Calculated properties

Task: estimate the DFT-r2SCAN result for Mg5Ni2O8 (Immm).
Answer: formation energy per atom -2.36 eV atom⁻¹

In the lab, CsInSn2S6 (layered SnS2-derived, trigonal, R-3m) shows a band gap of 2.47 eV (powder, 300 K, UV-Vis diffuse reflectance).
Task: estimate the DFT-HSE06 result for CsInSn2S6 (P-31m).
Answer: calculated VBM–CBM gap 2.58 eV

Task: estimate the r²SCAN+U result for NaCr2F6 (P21).
Answer: net magnetization 0.00 Bohr magnetons per atom

In the lab, CdS (F-43m) shows an electronic permittivity of 5.27 (zincblende).
Task: estimate the DFT-r2SCAN result for hawleyite (CdS).
Answer: r2SCAN electronic dielectric constant 5.50

Task: estimate the r²SCAN+rVV10 result for LiPH3Cl (Pc).
Answer: formation energy per atom -0.70 eV atom⁻¹

Task: estimate the DD-r²SCANH with spin-orbit coupling result for SrAu2S2 (I41/amd).
Answer: offset of the lowest direct gap above the band gap computed with DD-r²SCANH 0.00 eV

Q: What does DFT-PBEsol give for Ra2SrTeO6 (I4/m)?
A: The ρ_calc is 7.84 g cm⁻³.

Q: What does DFT-r2SCAN give for LiRhPb6 (R-3)?
A: The formation energy per atom is -0.07 eV atom⁻¹.

Task: estimate the r²SCAN+U result for Li4CrBr6F (F-43m).
Answer: maximum atomic magnetic moment μ_max 2.92 μB, net magnetization 0.00 T and energy change from FM to the most stable non-FM ordering -2 meV per magnetic atom

Experiment gives CsAu (Pm-3m) a volume of 38.60 Å³/atom (293 K, diffraction).
Q: What does r²SCAN+rVV10 give for CsAu (Pm-3m)?
A: The V/N is 36.8 A^3/atom.

Q: What does DFT (LDA) give for La5Sb3As (P63/mcm)?
A: The ρ_calc is 7.29 g cm⁻³ and the DOS at the Fermi level is 1.09 per eV per atom.

Task: estimate the DFT-r2SCAN result for CsPt3Pb (Cmcm) (no spin).
Answer: V/N 28.2 A^3/atom